DFT results

Within HSE12s+SOC, a (110) slab of PtZnIn (F-43m) (6.5 Å slab) is found to have a workfunction of 4.2 eV. Within r²SCAN, a neutral vacancy on the Ca sublattice in CaZnSi2N4 (I-4) (40-atom supercell) is found to have a mean outward NN displacement Δr around the defect of 0.013 angstrom and a max. displacement of host atoms of 0.397 angstrom. Within r2SCAN+D3(BJ), a freestanding sheet of MoVTe4 (Cm) (3-layer slab) (remark: doubtful) is found to have a workfunction of 4.9 eV. Hf3Ti4N7 (R3m) was studied in TM, where its density of states N(E) averaged over approximately EF ± 0.4 eV equals 0.383 states/eV per atom. Within r2SCAN+D4, Cu2ZnCdGa2S6 (P1) is found to have an average volume per atom of 20 A^3/atom. Pt3Ni2Al3 (P4mm) was studied in PBEsol, where its density of states N(E) averaged over approximately EF ± 0.4 eV equals 0.521 states/eV per atom. Within MACE-MPA-0 (machine-learned potential), KNbO3 (R-3) is found to have a ΔEf of -2.6 eV atom⁻¹. As measured, KNbO3 (orthorhombic perovskite, Amm2) has a formation enthalpy of -1336 kJ/mol, or -2.769 eV/atom (powder, 298 K, oxide melt solution calorimetry with thermochemical cycle). A Ta substitutional on W (site 2 of 2) in W2V2S5Se3 (P3m1) (site fraction 1/6) was studied in rVV10, where its density of states N(E) averaged over approximately EF ± 0.4 eV equals 0.345 states/eV per atom, its electron spin polarization in an energy window around EF equals -26.75 %, its net μ_spin per cell equals 5.3 Bohr magnetons and its largest atomic spin magnetic moment equals 0.836 Bohr magnetons.